Calculated properties

Zr5B4 [P-6m2, no. 187] was studied in DFT (r2SCAN), where its mean atomic volume equals 14.7 Å^3/atom.
Mn3WO6 [Ia-3, no. 206] was studied in r2SCAN+U, where its mean atomic volume equals 11.9 Å^3/atom. As measured, Mn3WO6 (R-3) has a volume of 11.96 Å³/atom (diffraction).
Within DFT (r2SCAN), Ru3Ge2 [P21/m] is found to have a mean atomic volume of 13.7 Å^3/atom.
TlRuO3 [R-3, no. 148] was studied in hybrid DFT (HSE06), where its mean atomic volume equals 19.6 Å^3/atom.
Within DFT (r2SCAN), Sc2SnO5 [P21/c] (no spin) is found to have a mean atomic volume of 11.8 Å^3/atom.
Within DFT (r2SCAN), Hf2Ag3B3 [Cmcm, no. 63] is found to have a mean atomic volume of 13.3 Å^3/atom.
Within DFT (r2SCAN), Mn3Zn [P4/nmm, no. 129] is found to have a mean atomic volume of 14.5 Å^3/atom.
Sc4FeSi [I422, no. 97] was studied in DFT (r2SCAN), where its mean atomic volume equals 20.1 Å^3/atom.